{"formula": "β-GaS", "sg": "P6₃/mmc", "case": "uniaxial strain ε = -0.75% along [112̄0]", "xc": "HSE06+D3", "volume [Å³/atom]": 22, "measured": "unstrained GaS (P63/mmc): volume = 21.57 Å³/atom (diffraction)"}
{"formula": "BaFeIrO₆", "sg": "P312", "case": "at 1.5 GPa", "xc": "r²SCAN", "remark": "doubtful", "volume [Å³/atom]": 14}
{"formula": "Cd₆S₂Se₃Te", "sg": "Cm", "case": "biaxially strained by -0.8% in the (001) plane", "xc": "MACE-MPA-0 (machine-learned potential)", "volume [Å³/atom]": 30}
{"formula": "ScBiSeTe₂", "sg": "R3̄m", "xc": "PET-OMat-S (machine-learned potential)", "remark": "doubtful: it includes the strain energy of another functional's geometry", "formation energy [eV/atom]": -0.8}
{"formula": "Fr₃RbCu₄", "sg": "Pmmm", "case": "biaxially strained by +1% in the (001) plane", "xc": "r2SCAN+rVV10+SOC", "calculated band gap [eV]": 0.0}
{"formula": "Sc2GeO4", "sg": "Fd-3m", "case": "at 4 GPa", "xc": "DD-PBE0", "calculated band gap [eV]": 3.2}
{"formula": "Ruddlesden-Popper Ba₂ZrO₄", "xc": "vdW-DF2", "remark": "doubtful", "hole mass (harmonic mean over directions) [m_e]": 1.796}
{"formula": "IrNiCu₂", "sg": "C2/m", "case": "(100) in-plane biaxial strain of +2%, no out-of-plane cell relaxation", "xc": "vdW-DF-cx", "calculated band gap [eV]": 0.0}